{"compound": "Ga3Al3Sb2P4", "space_group": "Cm", "method": "PET-OMAD-S (machine-learned potential)", "polycrystalline P-wave velocity [km/s]": 5.456, "transverse acoustic velocity vT in polycrystalline form [km/s]": 3.075, "Debye temperature derived from elastic moduli [K]": 359.7}
{"compound": "α-quartz silica (0001)", "space_group": "#152", "system": "d_slab = 5.5 Å", "method": "DFT-PBE", "ionization potential [eV]": 8.32, "measured": "SiO2 (amorphous): ionisation energy 9.4 eV"}
{"compound": "GeC₂O₆", "space_group": "#21", "method": "DFT-r2SCAN", "remark": "doubtful: it includes the strain energy of another functional's geometry", "E_f [eV atom⁻¹]": -0.98}
{"compound": "ZrBaO₂", "space_group": "#160", "method": "DFT-PBE", "volume [Å^3/atom]": 20.9}
{"compound": "hexagonal cesium magnesium chloride (112̄0)", "space_group": "#194", "system": "d_slab = 7.4 Å", "method": "DFT-PBE", "E_vac − E_CBM [eV]": 2.02}
{"compound": "InSbSe₃", "space_group": "#160", "system": "free-standing 2D crystal, 2-layer stack", "method": "r2SCAN+D3(BJ)", "remark": "doubtful", "E_vac − E_CBM [eV]": 5.45}
{"compound": "Al₃ScY₂La₂O₁₂", "space_group": "#81", "method": "DFT-PBE", "hole effective mass (harmonic mean over directions) [m_e]": 1.088}
{"compound": "GaTiCl₆", "system": "V_Ti⁰ in a sheet, 32 atoms/cell", "method": "DFT-r2SCAN", "ionization potential [eV]": 8.01}
{"compound": "W₃Zr₂HfN₆", "space_group": "#174", "method": "DFT-PBE", "density of states within about 0.4 eV of the Fermi energy [states/eV per atom]": 0.130}
{"compound": "Ti2Pt2GeSi", "space_group": "R3m", "system": "neutral Ge vacancy, 24-atom cell, from the pure elements", "method": "revPBE", "remark": "doubtful: it includes the strain energy of another functional's geometry", "formation energy [eV]": 3.39}
{"compound": "LaLuO3", "space_group": "P3m1", "system": "(11-20) surface, 7.5 Å film", "method": "DFT-PBE", "average distance from each atom to its closest neighbor [Å]": 2.179, "film thickness (nucleus to nucleus) [Å]": 6.018, "minimum nearest-neighbour distance [Å]": 2.107}
{"compound": "Al₂GaAs₃", "system": "(100) slab, around 8 Å thick, {110} surface in the parent cubic setting", "method": "HSE06@PBE", "ionization potential [eV]": 5.64}
{"compound": "In2GaAs3", "space_group": "P3m1", "system": "(11-20) surface, 6.4 Å film", "method": "DFT-r2SCAN", "ionization potential [eV]": 5.19}
{"compound": "ordered Cd₀.₂Zn₀.₈S (112̄0)", "space_group": "#160", "system": "d_slab = 3.8 Å", "method": "DFT-r2SCAN", "remark": "doubtful: it includes the strain energy of another functional's geometry", "surface energy per unit area [J m⁻²]": 0.41}
{"compound": "CuKH₃", "space_group": "#140", "system": "Cᵢ⁰, 30-site supercell, all Δμ = 0 relative to the elemental phases", "method": "DFT-PBE", "formation energy [eV]": 1.27}
{"compound": "alpha-KHF2", "space_group": "I4/mcm", "system": "(100) surface, 13.7 Å film", "method": "DFT-PBE", "E_vac − E_CBM [eV]": 0.79}
{"compound": "NbLaBa₂O₆ (010)", "space_group": "#12", "system": "d_slab = 6.1 Å", "method": "DFT-PBEsol", "average distance from each atom to its closest neighbor [Å]": 2.131, "film thickness (nucleus to nucleus) [Å]": 4.905, "minimum nearest-neighbour distance [Å]": 1.837}
{"compound": "SnPb₄S₃Te₂ (010)", "space_group": "#107", "system": "d_slab = 6.2 Å", "method": "DFT-PBE", "surface energy per unit area [J m⁻²]": 0.06}
{"compound": "IrPdSi2", "space_group": "Pmn21", "system": "(100) surface, 3.5 Å film", "method": "DFT-r2SCAN", "work function φ [eV]": 4.73}
{"compound": "Zn₂MgO₃ (112̄0)", "space_group": "#156", "system": "d_slab = 8.2 Å", "method": "DFT-PBE", "surface energy per unit area [J m⁻²]": 1.01}
{"compound": "Zr₃HfO₄S₂Te₂", "space_group": "#1", "method": "DFT (LDA)", "electron band mass [m_e]": 0.89}
{"compound": "ThCr2Si2-type Pd₂LaAs₂ (100)", "system": "d_slab = 10.6 Å", "method": "RPBE", "density of states within about 0.2 eV of the Fermi energy [states/eV per atom]": 0.385}
{"compound": "shandite-type Sn₂Co₃S₂", "method": "DFT-PBE", "highest spin moment of any atom [μ_B]": 0.357, "measured": "ordered moment 0.3 μB (rhombohedral shandite, for Co, earlier transport measurements as cited)"}
{"compound": "hexagonal rhenium diboride", "system": "Al_B, 1 in every 16 substituted", "method": "rSCAN", "density of states within about 0.4 eV of the Fermi energy [states/eV per atom]": 0.213}
{"compound": "CoMnGe₂", "space_group": "#191", "system": "Ir_Co, 1 in every 9 substituted", "method": "DFT-PBE", "density of states within about 0.4 eV of the Fermi energy [states/eV per atom]": 0.628, "spin polarization near EF [%]": 8.42, "total magnetization of the cell [μ_B]": 15.69, "highest spin moment of any atom [μ_B]": 1.945}
{"compound": "NiSi₂ (nickel disilicide)", "space_group": "#225", "system": "(111) surface, d_slab = 9.4 Å", "method": "DFT-PBE", "average distance from each atom to its closest neighbor [Å]": 2.330, "film thickness (nucleus to nucleus) [Å]": 7.611, "minimum nearest-neighbour distance [Å]": 2.320}
{"compound": "Ti₂ZrBa₃O₉", "space_group": "#38", "system": "P_O (next to 2 Ti), P doping level: 11.1%", "method": "DFT-PBE", "remark": "doubtful: the moment doesn't fit the electron count, so bands are partly filled on this k-mesh", "total magnetization of the cell [μ_B]": 0.714, "highest spin moment of any atom [μ_B]": 0.341}
{"compound": "Mo₂W₃Nb₂ (100)", "space_group": "#12", "system": "d_slab = 14.8 Å", "method": "DFT-r2SCAN", "remark": "doubtful: it includes the strain energy of another functional's geometry", "surface energy per unit area [J m⁻²]": 3.26}
{"compound": "TiNb", "space_group": "#65", "method": "PET-OMat-S (machine-learned potential)", "E_f [eV atom⁻¹]": 0.04}
{"compound": "SnGeSeTe", "space_group": "#26", "system": "free-standing 2D crystal, 4-layer stack", "method": "HSE06@PBE", "remark": "doubtful", "ionization potential [eV]": 4.51}
{"compound": "Sn2GeZnO4", "space_group": "Pm", "system": "sheet, 2 layers", "method": "r2SCAN+rVV10", "remark": "doubtful", "ionization potential [eV]": 4.08}
{"compound": "ordered Cd₀.₅Mg₀.₅O", "space_group": "#156", "system": "V_Cd⁰, 36 atoms/cell", "method": "DFT (LDA)", "total magnetization of the cell [μ_B]": 2, "highest spin moment of any atom [μ_B]": 0.366}